Computed values

In experiments on ZnS (F-43m), the highest zone-centre phonon is 278 cm⁻¹ (at 16 K, by Raman scattering). According to WC, zinc-blende ZnS (space group F-43m, No. 216) (remark: without LO-TO splitting) has a maximum zone-center phonon frequency (no LO-TO splitting) of 278 cm^-1.

According to PBE+D3(BJ), ZrSeTe (space group P-6m2, No. 187) (+1% uniaxial strain along [11-20]) has a theoretical band gap Eg of 0.0 eV.

At the rigid-ion Morse (force field) level, ZnMgGe2O6 (space group R3, No. 146) (+2.4% uniaxial strain along [11-20]) shows an average volume per atom of 10 A^3/atom.

According to DFT (PBE), MnCuRbS2 (space group I-4m2, No. 119) (-3% biaxial strain in the (001) plane) (remark: doubtful) has a directionally averaged hole effective mass (harmonic mean) of 0.640 mₑ.

In the lab, unstrained NaMgAs (P4/nmm) shows a volume of 23.18 Å³/atom (diffraction). At the PET-MAD-S 1.6 (machine-learned potential) level, NaMgAs (space group P4/nmm) (-1.5% uniaxial strain along [001]) shows an average volume per atom of 23 A^3/atom.

According to DFT (PBEsol), GaInO3 (space group R3c, No. 161) (+1.6% uniaxial strain along [11-20]) has a cell parameter a of 5.257 angstrom, a length of lattice vector c of 13.75 angstrom, a crystallographic density Dx of 6.965 g/cc, a ⟨dNN⟩ of 1.980 angstrom, a shortest Ga nearest-neighbour distance of 1.941 angstrom and a maximum first-shell Ga–neighbour separation r_max of 2.127 angstrom.

According to DFT (PBE), ZnMg3O4 (space group Pmmm, No. 47) (+3.38% shear strain between [001] and [100]) has a theoretical band gap Eg of 2.8 eV.

According to DFT (PBEsol), TaGaSe4 (space group P2/m, No. 10) has a DOS near EF (about ±0.2 eV) of 0.309 states/eV per atom.